DFT results

Formula	Symmetry	Case	Method	Remark	Result	experiment
V₂MoCr	Fm-3m, #225	hafnium incorporated on the molybdenum sublattice, 1 in every 8 substituted	BLYP	-	DOS within ~0.4 eV of EF 1.030 states/eV per atom	-
InGa₃As₄	P3m1, #156	silicon incorporated on the indium sublattice, 1 in every 4 substituted	hybrid DFT (HSE06)	-	computed maximum gap around the Fermi energy 0.868 eV; computed energy gap between occupied and unoccupied states 0.000 eV	In0.25Ga0.75As (alloy, F-43m): band gap 1.18 eV (film, strained on GaAs, optical measurement)
PdCuF6	R-3	Cd substituting for Cu, 1 in 4	DFT (r2SCAN)	-	lattice constant a 4.946 Å; lattice constant c 13.86 Å; doped-site bond distance d_avg, averaged over the 6 nearest neighbours 2.193 Å; volumetric strain based on volume per atom 2.024 %	-
Ca₂BiPO₆	Cmc2₁, #36	-	DFT-PBEsol	-	electron effective mass 0.93 m_0	-
LiBa2RuO6	Fm-3m	(110) surface, 11.3 Å film	HISS	-	net spin moment 0.10 μ_B/atom	-
Y₃Cu₈Ga	Cm, #8	-	DFT (r2SCAN)	-	lattice constant a 8.853 Å; unit-cell edge length b 5.114 Å; lattice constant c 8.900 Å	-
stannite-type Cu₂CdSiTe₄	-	arsenic incorporated on the cadmium sublattice, 1 in every 4 substituted	hybrid DFT (HSE06)	doubtful	total spin magnetic moment of the cell 0.500 μ_B; largest local magnetic moment (spin contribution) 0.138 μ_B	-
BaAgF₅	P-1, #2	(100) slab, t_film = 8.3 Å	vdW-DF2	-	computed energy gap 1.07 eV	-
Co₅Pd₂Ni	R3m, #160	-	MS-B86bl	doubtful: it includes the strain energy of another functional's geometry	E_f 0.06 eV per atom	-
X1-La₂SiO₅	-	bromine incorporated on the oxygen sublattice (site 4 of 5), 1 in every 40 substituted	AM05	-	computed maximum gap around the Fermi energy 4.217 eV; computed energy gap between occupied and unoccupied states 0.195 eV	La2SiO5 (P21/c): optical gap 4.94 eV (undoped, indirect Tauc plot, diffuse reflectance)
BaCo6As4	I4/mmm	Sb substituting for As (4-fold site), 1 in 16	optPBE-vdW	-	DOS within ~0.4 eV of EF 0.792 states/eV per atom	-
half-Heusler ZrIrAs	-	(110) slab, t_film = 12.9 Å	DFT (r2SCAN)	-	workfunction 3.88 eV	-
ZnO	-	rhodium incorporated on the zinc sublattice, 1 in every 18 substituted	DFT (r2SCAN)	-	substitution energy 3.91 eV	-
Y₃TaO₇	P-1, #2	sulfur incorporated on the oxygen sublattice (site 4 of 7), 1 in every 28 substituted	hybrid DFT (HSE06)	-	lattice constant a 6.486 Å; unit-cell edge length b 6.389 Å; lattice constant c 7.573 Å; mean separation between the doped site and its nearest neighbour (NN) 2.319 Å; volumetric strain based on volume per atom 2.290 %	-
W₂B	I4/mcm, #140	iron incorporated on the tungsten sublattice, 25% Fe-doped	PBEsol+SOC	-	DOS within ~0.4 eV of EF 0.621 states/eV per atom; total spin magnetic moment of the cell 0.914 μ_B; largest local magnetic moment (spin contribution) 0.992 μ_B; maximum absolute local orbital moment 0.129 μ_B	-
YIrGe	Pnma, #62	-	DFT (r2SCAN)	-	lattice constant a 6.874 Å; unit-cell edge length b 4.288 Å; lattice constant c 7.599 Å; D_calc 10.49 g/cm3; mean NN distance 2.680 Å; shortest interatomic distance 2.537 Å	a = 6.843, b = 4.271, c = 7.619 Å (on the paper's own axes)